DFT-PBEsol predicts that VGaP [P-62m] (on the lattice of TaGaP) has a mean distance to the nearest neighbour of 2.580 Å and a mean distance from the V site to its 10 nearest neighbours of 2.754 Å.
DFT-PBE predicts that Sn<sub>2</sub>Fe<sub>5</sub>MnGe<sub>2</sub> [Cm] (+2% [100] uniaxial strain) has a lattice constant a of 9.171 Å, a lattice constant b of 5.132 Å, a lattice constant c of 7.087 Å, a density of 7.903 g/cm³, a mean distance to the nearest neighbour of 2.537 Å and a shortest distance from Sn to its first shell of neighbours of 2.577 Å.
PBE+U predicts that PtZnGd<sub>2</sub>O<sub>6</sub> [P2<sub>1</sub>/c] has a volume of 12.3 Å³ per atom.
HSE06@PBE gives Ga3B3N5As [Cm] a theoretical smallest direct gap of 1.527 eV.
DFT-PBEsol gives Lu2CoIn3 [P63/mmc] (spins alternating (0001) planes) a volume of 20.6 Å³ per atom.
DFT-PBE gives Co2Pd [P-3m1] (+1.5% biaxial strain in the (0001) plane) a magnetic moment of 1.25 μB per atom.
MACE-MPA-0 (machine-learned potential) predicts that BiCuAg<sub>2</sub> [P3m1] (remark: without LO-TO splitting) has a highest zone-center phonon of 160 cm⁻¹.
HSEsol gives a sheet of ordered GaSe<sub>0.75</sub>S<sub>0.25</sub> (in-plane ε<sub>xx</sub> = ε<sub>yy</sub> = +0.5%) a theoretical band gap of 2.96 eV.
PBE+D3(BJ) gives hexagonal zinc indium sulfide [P6<sub>3</sub>mc] (-1% [1-100] uniaxial strain) a lattice constant a of 3.858 Å, a lattice constant c of 24.42 Å, a density of 4.437 g/cm³, a mean distance to the nearest neighbour of 2.441 Å, a shortest distance from S to its first shell of neighbours of 2.298 Å and a longest distance from S to its first shell of neighbours of 2.714 Å. Measurements on unstrained ZnIn2S4 (layered hexagonal) find a density of 4.38 g/cm³. Measurements on unstrained ZnIn2S4 (polytype IIb, P63mc) find a = 3.85, c = 24.68 Å (300 K).
AM05 gives BST50 [P4mm] a hole mass (harmonic mean over directions) of 1.162 m_e.
revPBE+D3(BJ) gives paraguanajuatite (bismuth selenide) (+1% (0001) biaxial strain) a theoretical smallest direct gap of 0.160 eV. As measured, unstrained Bi2Se3 (trigonal layered, R-3m) has a band gap of 0.2 eV (optical measurement).
DFT (LDA) predicts that Sn6SSe2Te3 [C2/m] (+2% biaxial strain in the (001) plane) has a volume of 28.0 Å³ per atom.